Calculated properties

Ta5B2C4 [Immm] by r2SCAN → volume 10.4 Å³/atom
Cs2RbIn2AlSe6 [I4/mcm] by r2SCAN+rVV10 → volume 30.9 Å³/atom
SnSrK2O4 [I-4] by HSE06 → volume 20.9 Å³/atom
WMn3O6 [R-3] by r2SCAN → volume 11.7 Å³/atom [lab value: volume 11.96 Å³/atom (diffraction)]
Se3S [C2] by r2SCAN+rVV10 → volume 26.3 Å³/atom
Mo16Ru19Ir18Zn27 [Amm2] by r2SCAN → volume 14.1 Å³/atom
WLaBaLiO6 [Pc] by HSE06 → volume 13.2 Å³/atom
Ir2La2O7 [Imma] by r2SCAN → volume 13.0 Å³/atom
ScSbO4 [P2/c] by r2SCAN+rVV10 → volume 11.6 Å³/atom
PtPd2Ta [I4/mmm] by r2SCAN → volume 15.3 Å³/atom
Ti3O [P63/mmc] by r2SCAN → volume 13.4 Å³/atom [lab value: Ti3O (P-31c): volume 13.72 Å³/atom (diffraction)]
Ti5PtO12 [P-42_1m] by r2SCAN+U → volume 10.5 Å³/atom
RbPbCl3 [Pnma] by PBEsol → volume 32.6 Å³/atom
Pb31TeSe32 [Cm] by HSEsol → volume 28.5 Å³/atom
TaIrO5 [Cc] by r2SCAN → volume 11.4 Å³/atom
Cr2B9P13 [P3m1] by r2SCAN → volume 12.4 Å³/atom
SrLaInSeS3 [Pmc21] by r2SCAN+rVV10 → volume 24.8 Å³/atom
Sn7Al5Ti18N9 [Amm2] by r2SCAN → volume 14.4 Å³/atom
monoclinic PdSe2 by r2SCAN+rVV10 → volume 20.4 Å³/atom [lab value: PdSe2 (Pbca): volume 21.20 Å³/atom (diffraction)]
Hg2Rh4Mn2MgH [I4/mmm] by r2SCAN → volume 14.5 Å³/atom
Ga3Bi2La3O12 [P1] by r2SCAN → volume 13.7 Å³/atom
ordered Co3Ge0.5Si0.5 [P4/mmm] by r2SCAN → volume 11.0 Å³/atom
Zr36ReAl17C18 [Amm2] by r2SCAN → volume 17.4 Å³/atom
CdClF [R-3m] by HSE06+D3 → volume 18.6 Å³/atom
ScHf2In2N2 [R-3m] by r2SCAN → volume 16.3 Å³/atom
Al2CS [I-42d] by r2SCAN → volume 15.2 Å³/atom
HfCa3P2Se2 [R-3m] by r2SCAN+rVV10 → volume 23.0 Å³/atom
Ca8Ga12O25(O2) [R3m] by HSEsol → volume 15.3 Å³/atom
α-quartz GeO2 by LDA → volume 12.9 Å³/atom [lab value: volume 13.54 Å³/atom (298 K, diffraction)]
NaGeB3 [Cmcm] by r2SCAN+rVV10 → volume 12.4 Å³/atom
Sn7Hf3O20 [P2/m] by r2SCAN → volume 12.2 Å³/atom
GaBa2As2F [Ibam] by HSE06+D3 → volume 26.4 Å³/atom